## ZnNi2RuSc4 (space group R-3m)
MACE-MPA-0 (machine-learned potential) results
Hill-averaged shear modulus GH: 46.60 GPa
Hill-averaged Young's modulus: 121.1 GPa
elastic constant C11: 160.4 GPa
elastic constant C12: 75.65 GPa
elastic constant C13: 67.76 GPa
elastic constant C33: 162.1 GPa

## MoSnS2Se2 (space group Pm), pressurized to 2 GPa
HSE06 results
calculated bandgap: 0.00 eV

## UPO (space group P4/nmm)
HSE06 results
remark: doubtful
E_form: -2.20 eV atom⁻¹

## CrBiO3 (space group Pm-3m)
GGA-PBEsol results
electronic density of states near the Fermi level (within about 0.4 eV): 0.322 states/eV per atom
maximum atom-resolved spin moment: 2.217 μ_B
measured: CrBiO3 (C2/c): ordered moment 2.55 μB (for Cr, by neutron diffraction)